- Cs2SbOCl5 (I4mm): r²SCAN V/N 30.4 Å3/atom
- Ti4IrCu (P4/mmm): PBEsol V/N 15.0 Å3/atom
- cesium rubidium selenide (CsRbSe) (P4/nmm, tetragonal): sX-LDA V/N 39.2 Å3/atom
- sodium scandium telluride (NaScTe2) (P6_3/mmc, hexagonal): HSE06 V/N 29.4 Å3/atom
- Ti-Ag-Al compound Ti2AgAl3 (R-3m, rhombohedral): PBEsol V/N 15.9 Å3/atom
- yttrium tantalum nitride (YTaN2) (P6_3/mmc, hexagonal): MACE-MPA-0 (machine-learned potential) V/N 12.0 Å3/atom
- IrAg2Cu3 (P2/m): r²SCAN V/N 13.8 Å3/atom
- Ir2Cd3 (P-3m1): BEEF-vdW V/N 20.4 Å3/atom
- Ag4I3Cl (Pm-3m): PET-OMAD-S (machine-learned potential) V/N 25.4 Å3/atom
- ZrSn2GeO8 (I-4, tetragonal): PBEsol0 V/N 10.6 Å3/atom
- Ir-Pt compound Ir5Pt3 (P4/mmm, tetragonal), at 7.5 GPa: r2SCAN-L V/N 14.6 Å3/atom
- Sc-Pt-Ag compound ScPt2Ag (P4/mmm, tetragonal): r²SCAN V/N 16.8 Å3/atom
- zirconium iridium antimonide (ZrIrSb) (F-43m, cubic), biaxially strained by -2.4% in the (001) plane: PET-OMat-S+D3(BJ) (machine-learned potential) V/N 20.2 Å3/atom
- barium beryllium arsenide (Ba3Be2As4) (C2/m, monoclinic): PET-MAD-S 1.6 (machine-learned potential) V/N 26.6 Å3/atom
- Ta2Si (P-3m1): HSE06 V/N 17.5 Å3/atom
- TiPd2 (I4/mmm), +3% uniaxial strain along [100]: LDA V/N 14.4 Å3/atom
- Ba-Cu-In-Sn compound BaCuInSn (R3m, rhombohedral): AM05 V/N 28.0 Å3/atom
- La2PSe (P4/mmm, tetragonal): optPBE-vdW V/N 28.3 Å3/atom
- W-Cu-Al compound WCu5Al4 (P4/mmm, tetragonal): PBEsol V/N 12.9 Å3/atom
- beryllium mercury selenide (BeHg4Se5) (I-4, tetragonal), biaxially strained by +1% in the (001) plane: PBEsol V/N 26.0 Å3/atom
- BeAg2PbTe4 (I-42m): PET-OMAD-S (machine-learned potential) V/N 30.2 Å3/atom
- SeO2 (Ama2, orthorhombic): PET-OMAD-S (machine-learned potential) V/N 14.8 Å3/atom; vs lab value: SeO2 (P42/mbc): volume 14.75 Å³/atom (286 K, diffraction)
- RbNaI2O6 (Pm, monoclinic): r²SCAN V/N 18.4 Å3/atom
- ordered InP0.5Sb0.5 (R3m, rhombohedral), at 1.5 GPa: MACE-MPA-0 (machine-learned potential) V/N 30.3 Å3/atom